crystal	symmetry	case	functional	remark	resistivity from phonons at 300 K (in the basal plane) [μΩ cm]	resistivity from phonons at 300 K (along c) [μΩ cm]	electron-phonon coupling constant λ	electrons' mean free path at 300 K [nm]	experiment
NbCd2Ag	P4/mmm	-	r²SCAN	-	14.46	34.03	0.503	7.431	-
PtAg	P63/mmc	-	GGA-PBEsol	-	3.936	4.686	0.196	24.76	-
Ti3B2	P4/mbm	-	r²SCAN	-	48.10	52.24	0.769	1.831	-
YNiGe2	R-3m	-	r²SCAN	-	15.34	16.87	0.258	12.02	-
Sc3Zn2Ga	P4/mmm	-	r²SCAN	-	31.74	33.29	0.298	4.951	-
WAl5	P6322	-	r²SCAN	-	9.832	13.97	0.169	23.48	-
IrRh3	P-6m2	-	r²SCAN	-	12.07	8.750	0.576	4.218	-
Pt5Cu	P4/mmm	-	r²SCAN	-	13.13	16.72	0.579	5.409	-
PdAlO2	P63/mmc	on the lattice of PdGaO2	GGA-PBEsol	-	3.607	69.93	0.071	46.82	-
Zr4SeS	P-6m2	-	r²SCAN	-	71.95	85.26	0.301	4.844	-
Mg2CoAl3	P63/mmc	-	r²SCAN	-	31.94	19.66	0.411	6.117	-
Ti4AuInC2	P-6m2	-	r²SCAN	doubtful	47.16	153.0	1.974	4.067	-
Mg6InAl	P4/mmm	-	r²SCAN	-	6.184	6.571	0.361	16.11	-
Au2GaSb	R3m	-	r²SCAN	-	16.36	19.65	0.734	6.790	-
TaNb3Mo3Al	R3	-	r²SCAN	-	55.76	54.08	0.595	3.295	-
Y3C	R-3c	-	r²SCAN	doubtful	264.2	289.7	1.024	0.852	-
Sc2CSe	P63/mmc	-	GGA-PBEsol	doubtful	39.37	84.97	0.176	12.72	-
ScMg2Sb	P4/mmm	-	r²SCAN	-	17.44	20.35	0.382	7.115	-
ZrTa2W3	P4/mmm	on the lattice of ZrTa2Nb3	r²SCAN	-	16.57	46.78	0.715	4.086	-
Y4AuZn2Al	R-3m	-	r²SCAN	-	43.34	52.67	0.499	4.128	-
Zr2AuAg	P4mm	-	r²SCAN	-	15.71	19.05	0.266	8.752	-
Zn3Ga	R-3m	-	GGA-PBEsol	-	6.118	8.937	0.663	10.15	-
MgHfZn	P4/nmm	-	r²SCAN	-	25.14	49.74	0.546	4.783	-
CaPtAs	P-6m2	on the lattice of LaPtAs	GGA-PBEsol	-	23.30	79.24	0.654	4.958	unstrained CaPtAs (tetragonal noncentrosymmetric CaPtAs type, I41md): electron–phonon coupling constant 0.5 (ceramic, by McMillan's formula, specific heat and Tc)
Mo2GaC MAX phase	-	-	r²SCAN	-	25.32	74.48	0.875	3.175	-
ScTiRu	P-62m	-	GGA-PBEsol	doubtful	228.5	167.6	1.078	0.977	-
Hf2CS	R-3m	cell parameters taken from Hf2CSe	r²SCAN	-	39.19	409.8	0.551	6.611	-
TiRuAuSn	I-4m2	-	GGA-PBEsol	doubtful	175.4	237.6	2.099	0.913	-
NbNi2Al	P63/mmc	-	r²SCAN	doubtful	64.76	82.75	0.518	8.580	NbNi2Al (Fm-3m): electron–phonon coupling constant 0.52 (by McMillan's formula, McMillan formula)
NbW3RuC5	P3m1	-	r²SCAN	-	29.32	255.1	0.245	6.957	-
face-centered cubic gold	-	biaxial ε_∥ = +3%, (111) plane	r²SCAN	-	3.451	2.924	0.243	27.44	unstrained Au (Fm-3m): resistivity 2.3 μΩ cm (298 K), electron–phonon coupling constant 0.13 (femtosecond pump-probe reflectivity); unstrained Au (fcc, Fm-3m): resistivity 2.4 μΩ cm (293 K)
YPd6Ga	P4/mmm	-	r²SCAN	-	30.52	25.67	0.344	8.854	-